Task: estimate the DFT-LDA result for SnPt$_{2}$Pa in P6$_{3}$/mmc, no. 194.
Answer: volume per atom 20 Å^3/atom

Q: What does r²SCAN+U give for alpha-MnTe$_{2}$O$_{5}$?
A: The volume per atom is 16 Å^3/atom.
In the lab, it shows a volume of 15.58 Å³/atom (diffraction).

Task: estimate the r²SCAN result for Al$_{8}$W$_{3}$ in C2/m, no. 12.
Answer: volume per atom 15 Å^3/atom

Q: What does r²SCAN give for Mn$_{4}$BaLi$_{2}$N$_{4}$ in I4/mmm, no. 139?
A: The volume per atom is 12 Å^3/atom.

Task: estimate the HSEsol result for BaMg2P2 in Pnma.
Answer: volume per atom 24 Å^3/atom

Q: What does r²SCAN give for FeMnGe$_{2}$ in P4/mmm, no. 123?
A: The volume per atom is 14 Å^3/atom.

Task: estimate the r²SCAN+rVV10 result for Bi2SO5 in Cc.
Answer: volume per atom 14 Å^3/atom

Q: What does r²SCAN+U give for SrV2O5 in Cccm?
A: The volume per atom is 16 Å^3/atom.

Task: estimate the r²SCAN result for Ti3C2 in C2/m.
Answer: volume per atom 12 Å^3/atom

Q: What does r²SCAN+U+rVV10 give for VBi$_{2}$O$_{4}$ in C2/m, no. 12?
A: The volume per atom is 17 Å^3/atom.

Task: estimate the r²SCAN result for Ru$_{2}$MgO$_{6}$ in P4$_{2}$/mnm, no. 136.
Answer: volume per atom 11 Å^3/atom

Q: What does r²SCANh give for Al$_{5}$Ag$_{2}$Li$_{3}$S$_{10}$ in I-4, no. 82?
A: The volume per atom is 20 Å^3/atom.

Q: What does r²SCAN give for Al$_{2}$Ge in Pmma, no. 51?
A: The volume per atom is 19 Å^3/atom.

Q: What does r²SCAN+U give for MnGa3O6 in P-1?
A: The volume per atom is 11 Å^3/atom.

Task: estimate the r²SCAN result for CuNi$_{2}$VTi$_{4}$ in P4/mmm, no. 123.
Answer: volume per atom 14 Å^3/atom

Q: What does r²SCAN give for Nb$_{2}$MnN$_{3}$ in P6$_{3}$22, no. 182?
A: The volume per atom is 10 Å^3/atom.

Q: What does r²SCAN give for IrScH$_{6}$ in R-3m, no. 166?
A: The volume per atom is 8 Å^3/atom.

Task: estimate the r²SCAN result for Y3Sn in Pm-3m.
Answer: volume per atom 29 Å^3/atom

Q: What does r²SCAN give for ZnCoVTi$_{2}$Si in P4/nmm, no. 129?
A: The volume per atom is 14 Å^3/atom.

Task: estimate the r²SCAN result for CuYLa$_{2}$O$_{5}$ in C2/m, no. 12.
Answer: volume per atom 17 Å^3/atom

Task: estimate the r²SCAN result for La2FeTiSiN3 in P21/m.
Answer: volume per atom 16 Å^3/atom

Q: What does r²SCAN give for P$_{4}$O$_{10}$ in I-43m, no. 217?
A: The volume per atom is 17 Å^3/atom.
In experiments on P4O10 (Pnma), the volume is 11.69 Å³/atom (diffraction).

Task: estimate the r²SCAN+U+rVV10 result for AgNO$_{3}$ in Cmcm, no. 63 (non-spin-polarized).
Answer: volume per atom 12 Å^3/atom
When AgNO3 (Pbca) is measured, the volume is 12.97 Å³/atom (diffraction).

Task: estimate the r²SCAN result for Sn$_{2}$MoNb in Cmmm, no. 65.
Answer: volume per atom 26 Å^3/atom